Computed values

At the DFT (PBE) level, SnSi4Ge5 [Cm, No. 8] (+1.2% biaxial strain parallel to (010)) shows a volume per atom of 24 Å^3/atom.
According to HSE06 hybrid DFT, Pb3VPO8 [R3m] has a theoretical E_g of 4.4 eV.
At the DFT-LDA level, Ba2CsPBr2 [P-6m2, No. 187] shows a theoretical minimum direct band gap of 1.183 eV.
At the DFT (PBE) level, B3 AlAs shows a m_h* (harmonic average over directions) of 0.226 mₑ.
According to MEAM (force field), MnCo3 [P-6m2] has a frequency of the lowest Γ-point optical mode (negative values denote imaginary frequencies) of 97.83 cm-1.
At the SevenNet-0 (machine-learned potential) level, InCuO [Aem2] shows a frequency of the lowest Γ-point optical mode (negative values denote imaginary frequencies) of -32.33 cm-1.
According to WC, InLiCs2I6 [P4/mmm, No. 123] (using the Cs2LiGaI6 cell parameters) has a density of states N(E) averaged over approximately E_F ± 0.2 eV of 0.239 states/eV per atom.
At the DFT (PBE) level, Mo2CdCaO8 [I-4, No. 82] (remark: doubtful) shows a m_h* (harmonic average over directions) of 2.226 mₑ.
At the DFT (PBEsol) level, Be3CdTe4 [Cm, No. 8] shows an electron effective mass m* of 0.43 mₑ.
According to PBE+D3(BJ), Ni2Pt3Ge2Si3 [Cmmm, No. 65] has a volume per atom of 15 Å^3/atom.
According to DFT (PBEsol), SnMn3C [Pm-3m, No. 221] (-1.2% biaxial strain parallel to (111)) has a magnetization M of 0.6 μB per atom. As measured, unstrained SnMn3C (perovskite, Pm-3m) has a saturation moment per atom of 0.42 μB (ferromagnetic, per Mn atom).
At the DFT (PBE) level, AlSb [P63/mmc, No. 194] shows a formation energy from the elements of 0.0 eV/atom. As measured, AlSb (F-43m) has a formation enthalpy of -50.4 kJ/mol (298 K, tabulated standard enthalpy).
At the HSE06 hybrid DFT level, a sheet of CrSe2 (remark: doubtful: this k-mesh is coarse for a metal) shows an E_vac − E_F of 6.5 eV.
According to B3LYP, rutile NiF2 [P42/mnm, No. 136] has a theoretical E_g of 5.6 eV. Measurements on it find a band gap of 9.0 eV.
According to MACE-MPA-0+D3(BJ) (machine-learned potential), AlInS3 [R32, No. 155] has a frequency of the lowest Γ-point optical mode (negative values denote imaginary frequencies) of 82.86 cm-1.
According to DFT (PBEsol), NbNaSe2 [P63/mmc, No. 194] (+2.4% biaxial strain parallel to (0001)) has an electron effective mass m* of 0.61 mₑ.